DFT results

trigonal Ta1 Zr1 in No. 164 by GGA-PBEsol → mean atomic volume 20 Å³ per atom
In4AsN3 in P-43m, +0.75% uniaxial strain along [111] by GFN1-xTB (tight binding) → mean atomic volume 19 Å³ per atom
BP in Fmm2 by rev-vdW-DF2 → mean atomic volume 16 Å³ per atom; vs lab value: BP (F-43m): volume = 11.68 Å³/atom (diffraction)
orthorhombic Ag1 Ir1 Mo4 Pt2 in No. 25 by GGA-PBE → ΔE<sub>f</sub> -0.1 eV atom⁻¹
Ga4Al4NP7 in Cm by PET-OMAD-S (machine-learned potential) → arithmetic mean of the Voigt and Reuss shear moduli 45.28 GPa, Hill Young's modulus E<sub>H</sub> 115.5 GPa, Poisson's ratio ν<sub>H</sub> in the Hill approximation 0.276, Vickers hardness H<sub>V</sub> from an empirical formula 6.837 GPa, longitudinal sound speed in the polycrystalline material 6.573 km/s, isotropic aggregate V<sub>S</sub> 3.659 km/s
tetragonal CsReO4 in I41/amd by MACE-MPA-0+D3(BJ) (machine-learned potential) → ΔE<sub>f</sub> -2.1 eV atom⁻¹; vs lab value: CsReO4 (Pnma): formation enthalpy = -1076 kJ/mol (298 K)
cubic Al1 Fe3 Si1 in No. 221 by GGA-PBEsol → elastic stiffness coefficient c<sub>11</sub> 345.7 GPa, elastic stiffness coefficient c<sub>12</sub> 14.65 GPa, elastic stiffness coefficient c<sub>44</sub> -2.38 GPa, maximum atom-resolved spin moment 1.688 Bohr magnetons
Pb2SnTiO6 in Pmm2, +6.75% shear strain between [100] and [010] by GW (G0W0 from PBEsol) → calculated direct band gap 3.204 eV
orthorhombic ordered Sn<sub>0.5</sub>Ge<sub>0.5</sub>Se in No. 31 by r2SCAN+rVV10 → calculated energy gap 0.6 eV
NaCoO2 in R3m by GGA-PBE → mean atomic volume 10 Å³ per atom
trigonal As3 B5 Ga1 P3 in No. 156 by GGA-PBEsol → DOS within ~0.4 eV of E<sub>F</sub> 0.152 states/eV per atom, arithmetic mean of the Voigt and Reuss shear moduli 90.25 GPa, Hill Young's modulus E<sub>H</sub> 220.0 GPa, elastic stiffness coefficient c<sub>11</sub> 238.3 GPa, elastic stiffness coefficient c<sub>12</sub> 70.40 GPa, elastic stiffness coefficient c<sub>13</sub> 58.12 GPa
monoclinic ordered Sc<sub>0.6</sub>Ga<sub>0.4</sub>N in No. 12 by GGA-PBE → ρ<sub>calc</sub> 5.252 g cm⁻³, mean distance to the closest neighbouring atom 2.132 Å, unit-cell edge length a 9.775 Å, lattice parameter b 4.481 Å, unit-cell edge length c 6.857 Å, cell angle beta (conventional cell) 133.5 degrees
rhombohedral Al1 As5 Ga6 P2 in No. 160, +2% [0001] uniaxial strain by r2SCAN meta-GGA → unit-cell edge length a 3.952 Å, unit-cell edge length c 69.32 Å, ρ<sub>calc</sub> 4.686 g cm⁻³, mean distance to the closest neighbouring atom 2.423 Å, shortest bond length from As to its first coordination sphere 2.441 Å, maximum distance from As to its first-shell neighbors 2.485 Å
monoclinic Hf1 S4 Sn1 in No. 7 by SCAN → hole effective mass (harmonic mean over directions) 0.597 m_0
tetragonal Bi1 La1 O6 Sc2 in No. 123 by GGA-PBEsol → ΔE<sub>f</sub> -2.8 eV atom⁻¹
PtAgCu2 in P2/m by SevenNet-0 (machine-learned potential) (remark: without LO-TO splitting) → highest Γ-point phonon frequency 223 cm-1
rhombohedral Al1 As1 B1 Sb1 in No. 160, 4 GPa by rSCAN → DOS within ~0.2 eV of E<sub>F</sub> 0.287 states/eV per atom
tetragonal Cs2 Hg1 O2 in No. 139, (001) in-plane biaxial strain of -1% by GGA-PBE → unit-cell edge length a 4.497 Å, unit-cell edge length c 14.72 Å, ρ<sub>calc</sub> 5.561 g cm⁻³, mean distance to the closest neighbouring atom 2.378 Å, shortest bond length from O to its first coordination sphere 2.002 Å, maximum distance from O to its first-shell neighbors 2.002 Å; vs lab value: unstrained Cs2 Hg1 O2 (I4/mmm): a = 4.35, c = 14.51 Å (diffraction)
cubic Fe1 Pd1 in No. 221 by GGA-PBEsol (remark: not the ground state) → calculated energy gap 0.0 eV
tetragonal Pb2 S3 Sn1 in No. 139, +0.75% [001] uniaxial strain by SCAN → mean atomic volume 26 Å³ per atom
orthorhombic As1 Cl1 Cu1 Ga1 in No. 24 by GGA-PBE (remark: doubtful) → lattice parameter b 5.955 Å
Cr3Si-type Ta<sub>3</sub>Si by revPBE → DOS within ~0.2 eV of E<sub>F</sub> 1.099 states/eV per atom
Nb1 S2, nanosheet, biaxially strained in plane by +1.5% by GGA-PBEsol (remark: without LO-TO splitting) → highest Γ-point phonon frequency 376 cm-1
orthorhombic Cr1 O3 in No. 40, (010) in-plane biaxial strain of +0.8% by PET-MAD-S 1.6+D3(BJ) (machine-learned potential) → strain energy 0.337 meV/atom, mean in-plane stress σ<sub>∥</sub> (positive = tensile) 0.465 GPa